Simulation summary

Within TM, NaBaAgSnSe4 (space group No. 82) is found to have a calculated smallest direct gap of 1.400 eV.

Within HSE06, AuCdAlS3 (space group No. 8) is found to have a volume of 22.6 Å³ per atom.

YSbO4 (space group No. 65) was studied in GGA-PBEsol (remark: doubtful), where its static dielectric constant equals 13.6.

Within r²SCAN, CuAl3 (space group No. 11) is found to have a density of states within about 0.2 eV of the Fermi level of 0.314 states/eV per atom.

Within GGA-PBEsol, ZnAl4As4S (space group R3m) is found to have a lowest optical phonon at the zone centre (negative if imaginary) of 49.49 cm⁻¹, a mean electronic relative permittivity of 8.849 and a long-wavelength refractive index (mean over directions) of 2.975.

Within GGA-PBEsol, AgPbP (space group No. 160) is found to have a shear modulus (Hill average) of 13.15 GPa, a Young's modulus (Hill average) of 35.61 GPa, an elastic constant C11 of 54.16 GPa, an elastic constant C12 of 17.44 GPa and an elastic constant C13 of 24.53 GPa.

Within GGA-PBEsol, BaGaAlSe4 (space group No. 125) is found to have a volume of 28.2 Å³ per atom.

Within PET-OMAD-S (machine-learned potential), ZnGa2SnN4 (space group No. 25) (remark: without LO-TO splitting) is found to have a highest zone-center phonon frequency of 668 cm⁻¹.

Ga4AlP4As (space group No. 119) was studied in r²SCAN, where its lowest optical phonon at the zone centre (negative if imaginary) equals 74.83 cm⁻¹.

Within PET-MAD-S 1.6 (machine-learned potential), scandium monogermanide (ScGe) (space group No. 63) (under biaxial strain of +1.6% in the (001) plane) is found to have a volume of 19.6 Å³ per atom.

Within GGA-PBEsol, zinc aluminum selenide (ZnAl2Se4) (space group No. 121) (under biaxial strain of +1% in the (110) plane) is found to have a volume of 23.8 Å³ per atom. When unstrained ZnAl2Se4 (I-4) is measured, the volume is 23.58 Å³/atom (diffraction).

Within HSE06, TlGa4AlSb6 (space group P3m1) (remark: doubtful: it includes the strain energy of another functional's geometry) is found to have a formation energy of -0.18 eV per atom.

VRh (space group No. 65) (uniaxially strained by +1.6% along [001]) was studied in LDA, where its lowest optical phonon at the zone centre (negative if imaginary) equals 139.7 cm⁻¹.

Ta5Pt (space group C2/m) (+1.5% biaxial strain in the (100) plane) was studied in GGA-PBEsol, where its calculated band gap equals 0.00 eV.

Within GW (G0W0@r2SCAN), sodium tetraselenophosphate (Na3PSe4) (space group No. 31) (constrained to the Ag3PSe4 lattice) is found to have a calculated smallest direct gap of 3.108 eV.

Within HSE06, Ba2TlVO6 (space group No. 225) is found to have a volume of 13.8 Å³ per atom.

La2AuAl7 (space group No. 115) was studied in AM05 (remark: doubtful: it includes the strain energy of another functional's geometry), where its formation energy equals -0.45 eV per atom.

Within r²SCAN, LiIrS2 (space group R-3m) (remark: without LO-TO splitting) is found to have a highest zone-center phonon frequency of 342 cm⁻¹.

GaHI (space group No. 71) was studied in GW (G0W0@r2SCAN), where its calculated smallest direct gap equals 3.230 eV.

Within LAK, Al2NP (space group P3m1) is found to have a calculated band gap of 0.17 eV.

Cu2Al (space group P4/nmm) was studied in HSE06, where its volume equals 13.7 Å³ per atom.

Nb5Hf (space group No. 12) was studied in GGA-PBEsol, where its bulk modulus equals 163 GPa.

Ruddlesden-Popper barium orthostannate (space group No. 139) (shear strain of +4.5% between the [001] and [100] directions) was studied in r²SCAN, where its lowest optical phonon at the zone centre (negative if imaginary) equals 90.19 cm⁻¹.

Within r²SCAN, CdZnSeTe (space group No. 9) is found to have a volume of 28.5 Å³ per atom.